Formula  Space group  System  measured  Method  Remark  Result
Fe4CoNi3Al8  Pm-3m  -  -  EAM (force field)  -  mean atomic volume 13.3 Å3/atom
titanium arsenide TiAs  P63/mmc, No. 194  (11-20) surface, 7.3 Å thick layer  -  PBE  -  density of states N(E) averaged over approximately EF ± 0.2 eV 0.845 states/eV per atom
MnO  R-3m  neutral O interstitial, under +4.5% of biaxial strain in the (0001) plane, 32-atom cell  undoped MnO (Fm-3m): band gap 3.6 eV (298 K)  HSEsol  -  calculated width of the largest electronic gap close to EF 2.342 eV; calculated E_LUMO − E_HOMO 2.342 eV; total spin magnetic moment of the cell 0.000 μB; largest local spin magnetic moment μ_spin 4.173 μB
Li5NCl2  R-3m  O substituting for N, 1 in 4  -  AM05  doubtful  total spin magnetic moment of the cell 0.474 μB; largest local spin magnetic moment μ_spin 0.006 μB
rocksalt YN  Fm-3m, No. 225  -  band gap 1.5 eV  r2SCAN  -  calculated width of the largest electronic gap close to EF 0.597 eV; calculated E_LUMO − E_HOMO 0.597 eV
CaLi2 intermetallic  -  slab cut parallel to the (10-10) plane, thickness ≈ 11 Å, Ba substituted for the outermost Ca  -  HSE06  doubtful: this k-mesh is coarse for a metal  work function 2.26 eV
Y2ClF  R3m  -  -  PBE  -  density of states N(E) averaged over approximately EF ± 0.2 eV 1.689 states/eV per atom; mean Fermi speed 1.259 10⁵ m/s
copper oxide Cu2O  Pn-3m, No. 224  (111) surface, 12.2 Å thick layer  ionisation energy 5.78 eV ((111) face, 90 K, 6 eV laser photoemission)  LDA  -  E_vac − E_VBM 4.77 eV